Simulation summary

| Crystal | Space group | Case | Method | Remark | Result | measured |
|---|---|---|---|---|---|---|
| tetragonal ordered MgS0.5Se0.5 | I4_1/amd | - | HSE06 | - | theoretical bandgap 3.19 eV | - |
| monoclinic ordered Cs2Mg0.5Cd0.5Ge | C2/m | - | HSE06 | - | theoretical lowest direct band-gap energy E_dir 0.694 eV | - |
| monoclinic Cd2SnTe5Zn2 | Cc | - | WC | doubtful: the cells may differ in a second way, such as a distortion that only some of them made, so their differences needn't come from the stated change | theoretical bandgap 1.18 eV | - |
| monoclinic NbS3SeSn2Te2 | Cm | - | r2SCAN+rVV10 | - | theoretical bandgap 0.00 eV | - |
| PbCdSe2 | P63mc | -1.5% uniaxial strain along [11-20] | r²SCAN | doubtful | average electron effective mass 0.29 m0 | - |
| cubic BaCoH6Na | F-43m | - | HSE06 | - | lattice parameter a 7.561 Å; density 3.462 g/cm³; mean NN distance 1.803 Å; distance from cobalt to the closest atom in its first coordination shell 1.548 Å; longest Co–X distance (X = first-shell neighbor) 1.548 Å | - |
| SnV2O6 | C2/c | on the lattice of SnNb2O6 | HSE06 | - | theoretical lowest direct band-gap energy E_dir 1.692 eV; median optical transition energy 4.743 eV | - |
| anti-ThCr2Si2-type BiGd2O2 | - | - | PBEsol | - | lattice parameter a 3.873 Å; c-axis lattice parameter 13.48 Å; density 9.122 g/cm³; mean NN distance 2.503 Å | a = 3.918 Å (powder) |
| tetragonal BeHg2STe2 | I-4m2 | - | r²SCAN | - | bulk modulus B 51 GPa | - |
| V3MnGa2C2 | P3m1 | - | PBEsol | - | DOS within ~0.4 eV of E_F 0.650 states/eV per atom; DOS spin polarization near E_F 8.79 %; maximum local spin moment 1.588 Bohr magnetons | - |
| trigonal ReS4Se2Ta2 | P3m1 | - | r2SCAN+D3(BJ) | doubtful: it includes the strain energy of another functional's geometry | formation enthalpy -0.91 eV/atom | - |
| 4H-Ge | - | +4.5% shear, axes [11-20] and [1-100] | AM05 | doubtful: the k-mesh, or the interpolation on it, may be too coarse | reflectance at 589 nm 48.77 %; refractive index at a wavelength of 589 nm 4.922 | unstrained Ge (diamond, Fd-3m): refractive index 4 (298 K) |
| LaSeF | P63/mmc | +2% biaxial strain in the (0001) plane | PBEsol | - | E(ε) − E(0) 9.926 meV/atom; mean in-plane stress σ_∥ (positive = tensile) 3.889 GPa | - |
| Ca2PbCl6 | P-31m | P-31m order with 33% unlike pairs | PET-OMAD-S+D3(BJ) (machine-learned potential) | - | formation enthalpy -2.09 eV/atom | - |
| hexagonal SeV | P6_3/mmc | (10-10) biaxial strain, ε = -1.2% | v2-sregTM | not the ground state | magnetic moment 1.37 μB/atom | - |
| tetragonal CCaRu | P4/nmm | with the lattice vectors of CaFeC | LDA | - | theoretical bandgap 0.00 eV | - |
| orthorhombic ordered K2LiAl0.5Ga0.5P2 | I222 | - | MACE-MPA-0+D3(BJ) (machine-learned potential) | - | atomic volume 22.1 Å³ per atom | - |
| tetragonal CoCuSn | I4mm | P = 8 GPa | LDA | - | atomic volume 12.9 Å³ per atom | - |
| orthorhombic MnTe2 | Cmce | (001) biaxial strain, ε = +1.6% | v2-sregTM | - | magnetic moment 1.02 μB/atom | - |
| Ca2Nb2O7 | C2/m | +2% biaxial strain in the (001) plane | PBEsol | doubtful | orientationally averaged effective hole mass (harmonic average) 2.073 m0 | - |
| trigonal In3S2Te | P-3m1 | - | r2SCAN+D3(BJ) | - | DOS within ~0.4 eV of E_F 0.241 states/eV per atom | - |
| trigonal Mo4Ta3V2 | P-3m1 | - | r²SCAN | - | formation enthalpy -0.10 eV/atom | - |
| rhombohedral Ge2H2S3 | R-3 | (0001) biaxial strain, ε = -1.5% | MN12-SX | - | theoretical bandgap 3.17 eV | - |
| Ru3Pd3Al5Ge | Cmm2 | - | AM05 | doubtful: it includes the strain energy of another functional's geometry | formation enthalpy -0.75 eV/atom | - |
| rhombohedral As3In5NSb | R3m | - | r²SCAN | - | DOS within ~0.2 eV of E_F 0.088 states/eV per atom | - |
| tetragonal IrLaPdSb2 | P4/nmm | -1.5% [001] uniaxial strain | vdW-DF-C09 | - | DOS within ~0.2 eV of E_F 0.423 states/eV per atom | - |
| cubic NNi8 | Fm-3m | magnetic ordering: ferromagnetic | r²SCAN | - | magnetic moment 0.38 μB/atom | - |
| tetragonal Cs3OsS4 | I4/mmm | - | MACE-MPA-0 (machine-learned potential) | doubtful: it relaxed to a cell whose proportions differ from the given one's by over 8% | G_H 6.09 GPa; polycrystalline Young's modulus (Hill) 16.56 GPa; elastic tensor component C11 39.90 GPa; elastic tensor component C12 21.68 GPa; elastic tensor component C13 12.05 GPa; elastic tensor component C33 20.97 GPa | - |
| trigonal Ni2Pt | P-3m1 | with the lattice vectors of Ir2Pt | r2SCAN+SOC | - | magnetic moment 0.65 μB/atom | - |
| tetragonal CCdNi2Ru | P4/mmm | - | r²SCAN | - | DOS within ~0.2 eV of E_F 0.360 states/eV per atom; G_H 95.45 GPa; polycrystalline Young's modulus (Hill) 249.8 GPa; elastic tensor component C11 331.4 GPa; elastic tensor component C12 162.3 GPa; elastic tensor component C13 125.2 GPa | - |
| C24H56BiI9N4 | P-1 | +1.5% uniaxial strain along [010] | PBEsol | - | E(ε) − E(0) 0.021 meV/atom; uniaxial stress (+ tensile, − compressive) 0.093 GPa | - |
| tetragonal Mn2Pd9Zr | P4/mmm | - | PBEsol+DMFT | - | largest screened d-shell local moment in the paramagnetic phase 4.060 Bohr magnetons; max. instantaneous d moment 4.145 Bohr magnetons | - |